DFT results

formula; space group; method; calculated band gap [eV]; measured
AlGaO₃; R32; DFT (r2SCAN); 4.83; AlGaO3 (alloy, R-3c): band gap 6.45 eV (film, XPS energy-loss onset)